Calculations on LaAuO2 [Pnnm] with r2SCAN yield a mean atomic volume of 17.0 Å³/atom.
With PET-OMAD-S (machine-learned potential), we obtain for Hf3ZrCN2 [R3m] a lowest zone-centre optic mode frequency (negative when imaginary) of 65.68 1/cm.
With HSE12s, we obtain for AgAlS2 [Pna21] (ε_[001] = +3%, uniaxial) a conduction-band effective mass of 0.24 mₑ.
With r2SCAN, we obtain for AgAlSTe [C2] (I212121 ordering) a mean atomic volume of 25.6 Å³/atom.
Calculations on V11Co [Immm] with optB86b-vdW yield a DOS near EF (about ±0.4 eV) of 1.306 states/eV per atom.
With HSE06+D3, we obtain for CBrN [P4/nmm] (P = 1 GPa) a lowest zone-centre optic mode frequency (negative when imaginary) of 63.97 1/cm.
With PBEsol, we obtain for Ti2Co4GaAl [P4/mmm] (P4/mmm site ordering, fraction of unlike pairs = 33%) a mean atomic volume of 12.0 Å³/atom.
Calculations on Y2Pt3PdCd2 [P3m1] with r²SCAN+SOC yield a DOS near EF (about ±0.2 eV) of 0.391 states/eV per atom.
With SevenNet-0 (machine-learned potential), we obtain for Ir2Pt7 [P-31m] a B0 of 258 GPa.
Calculations on Mg2BeHg9S6Te6 [Cm] with WC yield a calculated band gap Eg of 0.00 eV.
With PET-OMat-S (machine-learned potential), we obtain for Sc4CAs2 [I4/mmm] (same cell size and shape as Sc4CSb2) a GH of 36.69 GPa, a VRH Young's modulus of 85.35 GPa, an elastic stiffness c11 of 128.8 GPa, an elastic stiffness c12 of -0.32 GPa, an elastic stiffness c13 of 12.61 GPa and an elastic stiffness c33 of 78.48 GPa.
Calculations on C6H11NO5 [P1] with PET-OMAD-S+D3(BJ) (machine-learned potential) yield a mean atomic volume of 7.8 Å³/atom. Measurements on it find a volume of 8.15 Å³/atom (150 K, diffraction).
With PBEsol, we obtain for ScCr2AlO6 [R3] (ε_[0001] = +0.8%, uniaxial) an average strain perpendicular to the loading direction of -0.231 %.
Calculations on MgCu7S5Se3 [P3m1] (under biaxial strain of +1.5% in the (0001) plane) with SOGGA yield a mean atomic volume of 18.5 Å³/atom.
With r2SCAN, we obtain for Ta2FeCo2 [Immm] (remark: doubtful: it includes the strain energy of another functional's geometry) a formation enthalpy of 0.00 eV/atom.
With LDA, we obtain for B5H9 [I4mm] (remark: doubtful) a hole effective mass mh* harmonically averaged over directions of 2.124 mₑ.